First-principles data

orthorhombic W₂Nb (Cmcm), +2.4% biaxial strain in the (100) plane
functional: HISS+SOC
calculated energy band gap: 0.00 eV

LaZnGa (Ima2), on the lattice of LaZnAl
functional: HISS
calculated energy band gap: 0.00 eV

CsNa2SbO4 (I-42m)
functional: RS-DDH
calculated energy band gap: 5.85 eV

WReTeSe3 (Pmn21)
functional: DFT-HSE06
calculated energy band gap: 0.00 eV

monoclinic SrCa₅Se₆ (C2/m)
functional: DFT-HSE06
calculated energy band gap: 3.05 eV

rhombohedral CsIrS₂ (R3m)
functional: WC
calculated energy band gap: 1.22 eV

monoclinic In₂O₃ (C2/m)
functional: PBE0
calculated energy band gap: 2.80 eV
lab value: In2O3 (cubic bixbyite, Ia-3): band gap = 2.7 eV (single crystal, photoemission)

cubic YRhPtZn (F-43m)
functional: DFT-r2SCAN
calculated energy band gap: 0.00 eV

wurtzite ZnTe (P63mc), +2.4% shear strain between [11-20] and [0001]
functional: MS2
calculated energy band gap: 1.60 eV
lab value: ZnTe (P63mc): band gap = 2.3 eV (nanostructure, micro-photoluminescence of single nanowires at room temperature)

tetragonal Y₂LiSb₄ (P-4m2), on the lattice of Y2ZnSb4
functional: DFT-r2SCAN
calculated energy band gap: 0.00 eV

tetragonal BaMgO₂ (P4/nmm), at 4 GPa
functional: SCAN0
calculated energy band gap: 5.23 eV

orthorhombic ordered Hf₀.₅Ti₀.₅Nb₄ (Cmmm)
functional: HSE03
calculated energy band gap: 0.00 eV

Ni2BiPTe2 (Pm)
functional: DFT-HSE06
calculated energy band gap: 0.00 eV

Ba2ScZrO6 (Fm-3m)
functional: DFT (LDA)
calculated energy band gap: 0.00 eV

monoclinic SnCdSeTe (Pm), on the lattice of SnZnSeTe
functional: HISS
remark: doubtful
calculated energy band gap: 0.57 eV

YMnFeAl2C (Pmmm)
functional: PBEsol+DMFT
calculated energy band gap: 0.00 eV